Calculated properties

When CaSn(BO3)2 [R-3] is calculated with a hybrid's calculation of manganese's light (HSE06 ΔSCF on r2SCAN+U's structure, scaled to measurement), the energy of Mn²⁺'s emission is 2.34 eV.
When KCdPO4 [I-4] is calculated with a hybrid's calculation of manganese's light (HSE06 ΔSCF on r2SCAN+U's structure, scaled to measurement), the energy of Mn²⁺'s emission is 2.13 eV.
When BaZnBr4 [Pbcn] is calculated with a hybrid's calculation of manganese's light (HSE06 ΔSCF on r2SCAN+U's structure, scaled to measurement), the energy of Mn²⁺'s emission is 2.05 eV.
When LiZn2GaO4 [Cmc21] is calculated with a hybrid's calculation of manganese's light (HSE06 ΔSCF on r2SCAN+U's structure, scaled to measurement), the energy of Mn²⁺'s emission is 2.30 eV.
When Ca2 Mg1 O6 Te1 [P-1] is calculated with a hybrid's calculation of manganese's light (HSE06 ΔSCF on r2SCAN+U's structure, scaled to measurement), the energy of Mn²⁺'s emission is 2.17 eV.
We ran a hybrid's calculation of manganese's light (HSE06 ΔSCF on r2SCAN+U's structure, scaled to measurement) on Al2 Cd1 S2 Se2 [C2] (ion: Mn2+) and found that its energy of Mn²⁺'s emission is 2.09 eV.